| Crystal | Space group | Case | lab value | Functional | Computed band gap [eV] |
|---|---|---|---|---|---|
| SbAsO$_3$ | Pna2$_1$ | - | - | HSE06 | 3.62 |
| cesium silver tin arsenide Cs$_3$Ag$_2$SnAs$_3$ | P-62m | - | - | HSE06 | 0.39 |
| yttrium rhodium bismuth telluride Y$_{13}$Rh$_4$Bi$_9$Te$_4$ | R3 | - | - | r2SCAN | 0.00 |
| CsCuS | Cmcm | - | - | r2SCAN+rVV10 | 1.68 |
| Ba$_3$N$_2$(CN$_2$)$_2$ | C2/m | - | - | r2SCANh | 1.17 |
| Lu2CdTe4 | Fd-3m | - | - | HSE06 | 0.68 |
| Li$_2$Si$_2$O$_5$ | C2 | - | - | HSE06 | 6.69 |
| cesium copper hafnium sulfide CsCuHfS$_3$ | Cmcm | - | band gap = 1.7 eV (powder, diffuse reflectance) | HSE06 | 1.65 |
| lanthanum yttrium sulfide LaYS$_3$ | Fddd | - | LaYS3 (P21/m): band gap = 2.0 eV (at an unstated temperature) | HSE06 | 2.69 |
| beta-PtO$_2$ | - | - | PtO2 (P-3m1): band gap = 1.3 eV (film, optical) | HSE06+D3 | 1.97 |
| thallium gallium telluride Tl$_3$GaTe$_4$ | I-42m | - | - | r2SCAN+rVV10 | 0.09 |
| Tl$_2$PtI$_5$Cl | Pc | - | - | HSE06 | 1.36 |
| RbSn2Br5 | I4/mcm | - | optical gap = 3.2 eV (powder, optical spectroscopy) | HSE06 | 3.02 |
| calcium iron chromium oxide Ca$_2$FeCrO$_4$ | I4/mmm | - | - | r2SCAN | 0.76 |
| lithium niobium oxide Li$_3$NbO$_4$ | P2$_1$/m | - | - | HSE06 | 6.80 |
| shandite Ni$_3$Pb$_2$S$_2$ | - | - | - | r2SCAN+rVV10 | 0.00 |
| monoclinic ScOF | P2$_1$/c | - | - | r2SCANh | 6.04 |
| Ce$_2$Ni$_7$Al$_3$ intermetallic | Cmmm | - | - | r2SCAN | 0.00 |
| Hg$_3$InBr$_3$Cl$_3$ | R-3 | - | - | HSE06 | 2.67 |
| V3Rh | Pm-3n | - | band gap = 0 eV (A15, a metal, no gap) | PBE | 0.00 |
| Na2CuF5 | P4/m | - | - | r2SCAN | 1.46 |
| NaClF$_2$ | P3$_1$21 | start: r²SCAN | - | GW (G₀W₀@r2SCAN) | 7.21 |
| beryllium aluminum sulfide BeAl$_2$S$_4$ | Pnma | - | - | r2SCANh | 2.69 |
| copper scandium sulfide Cu$_3$ScS$_3$ | P6$_3$/mmc | - | Cu3ScS3 (trigonal, P-3): band gap = 1.86 eV (thermal gap from conductivity) | HSE06 | 0.00 |